Simulation summary

[HSE03] Sn5S2Se2Te (R3m), +2.4% biaxial strain in the (10-10) plane, other dimensions held (remark: doubtful: the cells may differ in a second way, such as a distortion that only some of them made, so their differences needn't come from the stated change): calculated band gap Eg = 0.30 eV
[DFT-r2SCAN] Cd3Hg2SSe4 (Imm2) (remark: without LO-TO splitting): highest phonon wavenumber at q = 0 (without LO–TO splitting) = 264 cm^-1
[DFT-r2SCAN] IrLiS2 (P-3m1) (remark: doubtful): conduction-band effective mass = 0.58 mₑ
[HSE03] wurtzite aluminium arsenide (P63mc), under an applied pressure of 1 GPa: volume = 22.6 Å³/atom; vs experiment: AlAs (F-43m) at ambient pressure: volume 22.67 Å³/atom (diffraction)